Calculations on CaGePt2Zn (P4/nmm) with PET-OMat-S (machine-learned potential) yield a modulus of rigidity (Hill average) of 24.92 GPa, an aggregate Young's modulus Y (VRH) of 69.10 GPa, an elastic stiffness c11 of 123.1 GPa, an elastic stiffness c12 of 71.57 GPa, an elastic stiffness c13 of 101.0 GPa and an elastic stiffness c33 of 161.3 GPa. Calculations on Hf3S2SeTaTe5 (Pm) (+3% biaxial strain parallel to (010)) with DFT-LDA yield a near-Fermi-level density of states (DOS, window half-width ≈ 0.4 eV) of 0.411 states/eV per atom. Calculations on Al4SiO8 (C2/m) (-3.6% biaxial strain in the (001) plane, other dimensions held) with HSE06 hybrid DFT yield a calculated energy band gap of 7.44 eV. Experiment gives unstrained Al4SiO8 (mullite, Pbam) a band gap of 7.7 eV (single crystal, electron energy loss). With TASK, we obtain for CoGeMo2 (F-43m) (in the Fe2CoGe lattice) a magnetic moment per atom of 0.22 μB per atom. With PET-OMat-S (machine-learned potential), we obtain for C2N2Ti5W3 (C2) (remark: without LO-TO splitting) a top zone-centre optical mode of 748 cm^-1. With G0W0+BSE, we obtain for rhombohedral BiAlO3 (R3c) a refractive index at 589 nm including excitonic effects of 2.518. Calculations on tau-manganese aluminum (P4/mmm) with MACE-MPA-0 (machine-learned potential) (remark: doubtful: it relaxed to a cell whose proportions differ from the given one's by over 8%) yield a modulus of rigidity (Hill average) of 80.06 GPa, an aggregate Young's modulus Y (VRH) of 203.1 GPa, an elastic stiffness c11 of 246.4 GPa, an elastic stiffness c12 of 67.98 GPa, an elastic stiffness c13 of 121.8 GPa and an elastic stiffness c33 of 199.8 GPa. With GGA-PBEsol, we obtain for ordered Ca2AsCl0.5I0.5 (R-3m) (R-3m-type order, 20% pairs of dissimilar atoms) a V/N of 28.4 Å3/atom. Calculations on Cl6IP (P-421m) (at a pressure of 4 GPa) with HSE06+D3 yield a threshold energy for strong absorption (10 per micrometer) of 4.266 eV, a reflectance at 589 nm of 11.45 %, a refractive index at 589 nm of 2.023, an extinction coefficient κ (λ = 589 nm) of 0.000, a refractive index at 193 nm of 1.557 and an extinction coefficient κ (λ = 193 nm) of 0.538. With r2SCAN+rVV10, we obtain for Y3Co7Au2 (R-3m) a magnetic moment per atom of 0.79 μB per atom. Calculations on GeMo3Nb3Pb (R3) with HSE06 hybrid DFT yield a V/N of 16.7 Å3/atom. Calculations on BaZrO3 (barium zirconium oxide) (R-3) with mBEEF yield a V/N of 16.5 Å3/atom. When BaZrO3 (Pm-3m) is measured, the volume is 14.73 Å³/atom (diffraction). Calculations on infinite-layer NiO2Y with DFT-LDA yield a near-Fermi-level density of states (DOS, window half-width ≈ 0.2 eV) of 0.317 states/eV per atom and a Fermi velocity averaged over the Fermi surface of 5.049 10⁵ m/s. With GGA-PBEsol, we obtain for CoMn2Ni5 (P3m1) a V/N of 10.3 Å3/atom. Calculations on C28H20N2O4 (C2/c) with rVV10 yield a V/N of 9.3 Å3/atom. As measured, C28H20N2O4 (C2/c) has a volume of 9.51 Å³/atom (123 K, diffraction). With r2SCAN meta-GGA, we obtain for YAlC (Cmcm) a lattice parameter a of 3.404 Å, a unit-cell parameter b of 11.44 Å, a c of 5.048 Å, a theoretical density of 4.321 g/cm³ and a mean nearest-neighbour distance of 2.193 Å.